Calculated properties

Within TASK, In3GaAs4 (P-4m2) (+1.5% biaxial strain in the (110) plane, other dimensions held) is found to have a theoretical energy band gap of 0.5 eV. As measured, unstrained In0.75Ga0.25As (alloy, F-43m) has a band gap of 0.57 eV (12 K, band-to-band photoluminescence peak). Within LMBJ, tetragonal CsBaAs (P4/nmm) (remark: doubtful) is found to have a harmonic mean of the directional hole effective masses of 1.395 m0. tetragonal ordered AlP0.6Sb0.4 (I-4m2) was studied in r²SCAN, where its m_e* equals 0.39 m0. Within HSE, hexagonal Ni2InSb (P-6m2) (remark: without LO-TO splitting) is found to have a top zone-centre optical mode of 262 cm^-1. Within HSE, tetragonal Cs2SrMgBi2 (P-4m2) (remark: without LO-TO splitting) is found to have a top zone-centre optical mode of 178 cm^-1. rhombohedral MoNi4 (R-3m) was studied in GGA-PBEsol, where its incompressibility equals 226 GPa. Within GGA-PBEsol, trigonal Sc2YAlN4 (P3m1) (remark: doubtful: two programs disagree under PBEsol) is found to have a signed birefringence (n_ε − n_ω) of 0.060. trigonal ordered HgS0.125Se0.875 (P3m1) was studied in Stillinger-Weber (force field), where its C44 equals 17.51 GPa, its isotropic Poisson ratio (VRH) equals 0.338, its longitudinal sound velocity v_l (polycrystalline) equals 3.113 km/s, its S-wave velocity of the polycrystalline material equals 1.539 km/s and its Debye temperature Θ_D from the average sound velocity equals 169.9 K. monoclinic HfSiGe2O8 (C2/m) was studied in GGA-PBEsol, where its formation energy per atom equals -2.4 eV per atom. Within PET-MAD-S 1.6 (machine-learned potential), CaCdGa3 (I-4m2) is found to have a formation energy per atom of -0.4 eV per atom. Within GGA-PBEsol, cubic In4Ni4Bi3Sb (P-43m) is found to have an incompressibility of 86 GPa. tetragonal La3RhZn2 (P4/mmm) was studied in WC, where its density of states within about 0.4 eV of the Fermi energy equals 0.907 states/eV per atom. ScAlSn (Cmcm) was studied in r²SCAN, where its e-ph coupling constant equals 0.374 and its average distance an electron travels between collisions at room temperature equals 8.035 nm. orthorhombic Sc4As3Se (Cmmm) (on the lattice of Sc4As3S) was studied in HSE, where its theoretical energy band gap equals 0.0 eV. Within r²SCAN, tetragonal Hf3Nb5Ru4 (I4/mmm) (-1% uniaxial strain along [001]) (remark: without LO-TO splitting) is found to have a top zone-centre optical mode of 234 cm^-1. rhombohedral RbGaH (R-3m) (on the lattice of KGaH) was studied in r²SCAN, where its average distance from the Rb site to its 4 nearest neighbors equals 2.745 Å. monoclinic CsRb2KAu2Bi2 (Pm) was studied in MACE-MPA-0+D3(BJ) (machine-learned potential), where its average volume per atom equals 38 Å3/atom. orthorhombic CdPb2S3 (Immm) (+0.8% biaxial strain in the (001) plane) was studied in DD-RSH-CAM, where its theoretical direct band gap equals 1.734 eV. Within HISS, tetragonal Fe2CoGe (P4/mmm) (-1% biaxial strain in the (100) plane) is found to have a magnetization M of 2.0 μB/atom. In experiments on unstrained Fe2CoGe (F-43m), the saturation moment per atom is 1.25 μB (polycrystal, 5 K, SQUID magnetometry at 5 T). Within PET-MAD-S 1.6 (machine-learned potential), cubic LiCaZrAu (F-43m) is found to have a Hill-averaged shear modulus G_H of 25.96 GPa, an aggregate Young's modulus Y (VRH) of 68.69 GPa, a C11 of 100.6 GPa, a C12 of 46.86 GPa, a C44 of 25.36 GPa and an isotropic Poisson ratio (VRH) of 0.323. tetragonal BaAg2O2 (I4_1/amd) was studied in MVS, where its theoretical direct band gap equals 2.210 eV. Within GGA-PBEsol, hexagonal ordered Hf0.5Ti0.5Al3 (P-6m2) is found to have a C33 of 164.2 GPa, a C44 of 68.66 GPa, an isotropic Poisson ratio (VRH) of 0.250, a longitudinal sound velocity v_l (polycrystalline) of 6.262 km/s, a S-wave velocity of the polycrystalline material of 3.616 km/s and a Debye temperature Θ_D from the average sound velocity of 472.5 K. Within rigid-ion Morse (force field), rhombohedral NiCr2SnO6 (R3) is found to have an incompressibility of 205 GPa. Within PET-OMAD-S (machine-learned potential), tetragonal Cd5SSe2Te2 (I4mm) is found to have an average volume per atom of 24 Å3/atom.